First-principles data

Compound; Symmetry; System; experimental value; Functional; Remark; Result
Ni2PdSn; Fm-3m; -; -; GGA-PBEsol; -; lowest optical phonon at the zone centre (negative if imaginary) 158.0 cm⁻¹
YSn3; Pm-3m; -; -; PET-MAD-S 1.6 (machine-learned potential); -; lowest optical phonon at the zone centre (negative if imaginary) 53.06 cm⁻¹
C4HfSi3; P3m1, No. 156; -; -; PET-OMat-S (machine-learned potential); -; lowest optical phonon at the zone centre (negative if imaginary) 74.56 cm⁻¹
GaAlPSb; Pmm2; -; -; r²SCAN; -; lowest optical phonon at the zone centre (negative if imaginary) 83.80 cm⁻¹
Ge3SSeTe; P3m1; -; -; PET-MAD-S 1.6 (machine-learned potential); doubtful: it relaxed to a cell whose proportions differ from the given one's by over 8%; lowest optical phonon at the zone centre (negative if imaginary) 52.22 cm⁻¹
ordered Ge0.25Si0.75; P-4m2, No. 115; biaxially strained by -3% in the (100) plane; -; Tersoff (force field); -; lowest optical phonon at the zone centre (negative if imaginary) 202.2 cm⁻¹
CoFe2MnPt2; P2/m, No. 10; -; -; PET-OMat-S (machine-learned potential); -; lowest optical phonon at the zone centre (negative if imaginary) 42.25 cm⁻¹
ordered In0.5Ga0.5N; P3m1, No. 156; biaxially strained by +2% in the (10-10) plane; -; PET-OMat-S (machine-learned potential); -; lowest optical phonon at the zone centre (negative if imaginary) 108.0 cm⁻¹
marcasite-type iron diselenide; Pnnm, No. 58; uniaxial ε_[001] = +3%, ε⊥ = 0; -; MACE-MPA-0 (machine-learned potential); -; lowest optical phonon at the zone centre (negative if imaginary) 110.5 cm⁻¹
ordered Ga0.5Al0.5As0.5Sb0.5; R3m, No. 160; -; -; SevenNet-l3i5 (machine-learned potential); -; lowest optical phonon at the zone centre (negative if imaginary) 59.71 cm⁻¹
B2 NiAl; Pm-3m; +1% uniaxial strain along [111]; -; PET-OMAD-S (machine-learned potential); -; lowest optical phonon at the zone centre (negative if imaginary) 282.8 cm⁻¹
silicon carbide; P63/mmc, No. 194; external pressure of 2 GPa; -; r²SCAN+rVV10; -; lowest optical phonon at the zone centre (negative if imaginary) 30.97 cm⁻¹
ordered SnS0.5Se0.5; Pmn21, No. 31; -; -; rVV10; -; lowest optical phonon at the zone centre (negative if imaginary) 31.18 cm⁻¹
gamma-TiH; P42/mmc; -1.5% biaxial strain in the (001) plane; -; PET-OMAD-S (machine-learned potential); -; lowest optical phonon at the zone centre (negative if imaginary) 194.3 cm⁻¹
α-titanium; -; -; -; optB88-vdW; -; lowest optical phonon at the zone centre (negative if imaginary) 124.7 cm⁻¹
GeO4Ti; Pnc2, No. 30; lattice fixed to that of SnGeO4; -; GGA-PBE; -; "lowest optical phonon at the zone centre (negative if imaginary) 95.57 cm⁻¹; mean electronic relative permittivity 6.422; long-wavelength refractive index (mean over directions) 2.534"
Ni2Rh; P-3m1, No. 164; -; -; GGA-PBEsol; -; lowest optical phonon at the zone centre (negative if imaginary) 115.7 cm⁻¹
AgS3; Im-3m, No. 229; -; -; PET-OMat-S (machine-learned potential); -; lowest optical phonon at the zone centre (negative if imaginary) 51.71 cm⁻¹
ErFeNiSi2; I-4m2, No. 119; -; -; MACE-MPA-0 (machine-learned potential); -; lowest optical phonon at the zone centre (negative if imaginary) 123.8 cm⁻¹
PbSe; Cmcm; +2.4% uniaxial strain along [100], other dimensions held; -; DFT-LDA; -; lowest optical phonon at the zone centre (negative if imaginary) 30.77 cm⁻¹
Mg3B5C; Amm2; -; -; PET-OMAD-S (machine-learned potential); -; lowest optical phonon at the zone centre (negative if imaginary) 214.2 cm⁻¹
Ge9Si; I-4m2; +1.5% shear strain between [100] and [001]; -; Tersoff (force field); -; lowest optical phonon at the zone centre (negative if imaginary) 81.41 cm⁻¹
CHfN2Zr2; P-3m1, No. 164; -; -; MACE-MPA-0 (machine-learned potential); -; lowest optical phonon at the zone centre (negative if imaginary) 94.81 cm⁻¹
ordered In0.5Al0.5P; R3m, No. 160; lattice fixed to that of GaAlP2; In0.5Al0.5P (alloy, F-43m): refractive index 2.9251 (film, at 1735.21 nm, spectroscopic ellipsometry at 1.735 µm); GGA-PBEsol; -; "lowest optical phonon at the zone centre (negative if imaginary) 47.61 cm⁻¹; mean electronic relative permittivity 9.123; long-wavelength refractive index (mean over directions) 3.020; birefringence (extraordinary less ordinary index) 0.047"